Simulation summary

According to r²SCAN, RbK4AgSb2 in R-3m has a calculated min. direct gap of 1.475 eV. According to HSE, Pb4CdSTe4 in R-3m (at 4 GPa) has a calculated min. direct gap of 0.935 eV. At the DFT-LDA level, GaAlO3 in P2_1/m shows a calculated min. direct gap of 3.649 eV. When GaAlO3 (alloy, R-3c) is measured, the band gap is 6.45 eV (film, XPS energy-loss onset). According to HSE, RbHS (rubidium hydrogen sulfide) in Cmcm has a calculated min. direct gap of 4.154 eV.